Calculated properties

Ba2BiNbO6 [Pmm2] by revTPSS (remark: doubtful) => directionally averaged hole effective mass (harmonic mean) 1.001 mₑ
WMoS3Se, isolated sheet, ΔL/L0 = +1.6% along the in-plane direction orthogonal to a shortest lattice vector, other dimensions clamped by GFN1-xTB (tight binding) => calculated smallest direct gap 1.644 eV
Mn2NCl [P3m1], -1.2% (0001) biaxial strain by DFT-PBE => DOS near EF (about ±0.2 eV) 0.575 states/eV per atom, mean carrier speed at the Fermi energy 2.051 10⁵ m/s, degree of spin polarisation around EF 27.29 %, highest spin moment of any atom 3.260 μB, E_strained − E_unstrained 4.391 meV/atom, mean in-plane stress σ∥ (positive = tensile) -4.378 GPa
Cd2HgSSe2 [I-4m2] by DFT-PBE => a-axis length 4.337 Å, c lattice constant 18.34 Å, theoretical density 5.925 g/cm3, average nearest-neighbour interatomic distance 2.636 Å
CsBr2Cl [P4/mmm] by RPBE => calculated bandgap 1.81 eV
NaAgO [I4/mmm] by SevenNet-0 (machine-learned potential) => enthalpy of formation -0.84 eV per atom
AsGaAlP3 [Imm2], keeping the InGaAlP3 lattice by DFT-PBE => DOS near EF (about ±0.2 eV) 0.180 states/eV per atom
LaIn2Sn [P4/mmm], +1.5% (110) biaxial strain by DFT-PBEsol (remark: doubtful: the k-mesh, or the interpolation on it, may be too coarse) => DOS near EF (about ±0.2 eV) 0.620 states/eV per atom, mean carrier speed at the Fermi energy 4.827 10⁵ m/s
HgTiNSb [P3m1], pressure: 2 GPa by DFT-PBE (remark: doubtful) => DOS near EF (about ±0.2 eV) 0.133 states/eV per atom
InGaNAs [Pm] by DFT-PBEsol => DOS near EF (about ±0.4 eV) 0.114 states/eV per atom
RhAgCu2 [Pmm2] by PET-OMat-S (machine-learned potential) => average volume per atom 14.1 A^3/atom
BaCaGa4 [Pmmm] by MACE-MPA-0 (machine-learned potential) (remark: without LO-TO splitting) => ω_max(Γ) 204 cm⁻¹
YScInN3 [I4mm] by DFT-PBE => elastic constant C13 114.3 GPa, elastic constant C33 237.4 GPa, elastic constant C44 112.8 GPa
YScO3 [P63/mmc] by DFT-PBEsol (remark: doubtful) => directionally averaged hole effective mass (harmonic mean) 1.362 mₑ
HfSSe, isolated sheet by rev-vdW-DF2 => conduction band minimum below the vacuum level 5.17 eV
PdCo [R-3m] by revPBE (remark: not the ground state) => average volume per atom 13.7 A^3/atom
GePb2C2 [R3m], pressure: 6 GPa by rev-vdW-DF2 => calculated bandgap 0.00 eV
SnGe3O8 [Immm], +1.6% uniaxial strain along [010] by HSE06@PBE => calculated smallest direct gap 2.908 eV
purple plague (gold dialuminide) by WC => enthalpy of formation -0.47 eV per atom [observed: formation enthalpy = -30.2 kcal/mol (298 K)]
bcc hafnium metal by DFT (LDA) => average volume per atom 20.3 A^3/atom [observed: Hf (P63/mmc): volume = 22.38 Å³/atom (diffraction)]
WMo3Te8 [Pm], -0.5% axial strain in the [010] direction by PBE+D3(BJ) => average volume per atom 24.3 A^3/atom
Ni2Cu3Al2 [R3m], -1% (0001) biaxial strain by DFT-PBEsol => DOS near EF (about ±0.2 eV) 0.484 states/eV per atom, E_strained − E_unstrained 2.931 meV/atom
In4GaP3Sb2 [Cm] by PET-OMat-S+D3(BJ) (machine-learned potential) => average volume per atom 27.7 A^3/atom
Rb5AuSe3 [P-62m] by revPBE+D3(BJ) (remark: doubtful) => directionally averaged hole effective mass (harmonic mean) 2.726 mₑ